Computed values

compound, space group, case, experiment, theory, average volume per atom [Å^3/atom]
ScGa₂Al₃N₆, C2/m, -, -, SevenNet-0 (machine-learned potential), 9.2
Ag2MnV2F14, C2/m, -, -, PBE+U, 14.0
lithium orthogermanate, P1̄, -, Li4GeO4 (Cmcm): volume 9.60 Å³/atom (diffraction), PBEsol, 9.8
Ga₂B₃N₃As₂, Cm, -, -, PBE, 11.3
Ti4NbN5, R-3m, +1.6% uniaxial strain along [0001], -, PET-OMat-S (machine-learned potential), 10.0
rock-salt zirconium carbide, Fm3̄m, -, "volume 12.98 Å³/atom (298 K, diffraction)", PBEsol, 12.8
PtPd₂NiSi₄, Pm, -, -, PBEsol, 14.0
Sr6SiGeO2, Pmma, +2.4% biaxial strain in the (001) plane, -, SevenNet-0 (machine-learned potential), 27.0
silica, I4/mmm, at 6 gigapascals, SiO2 (P3221) at ambient pressure: volume 12.56 Å³/atom (diffraction), PBE+D3, 17.0
cubic lithium bismuthide, -, -1.2% biaxial strain parallel to (001), -, PBE+D3(BJ), 17.1
AgLaTiO₄, I4mm, -, AgLaTiO4 (P4/nmm): volume 13.31 Å³/atom (diffraction), SevenNet-l3i5 (machine-learned potential), 13.4
Li₈CoO₆, P6₃cm, +1% [0001] uniaxial strain, -, PBE, 9.5
ordered Cs₀.₂₅Rb₀.₇₅H, Pm3̄m, +1.5% [110] uniaxial strain, -, PBEsol, 27.7
ordered ZnS₀.₈Se₀.₂, R3m, -, -, PBEsol, 19.9
NbMnFe₄, P6̄m2, +3% biaxial strain parallel to (0001), -, PET-OMat-S (machine-learned potential), 12.9
In2GeSiO7, Cm, -, -, PBEsol, 12.4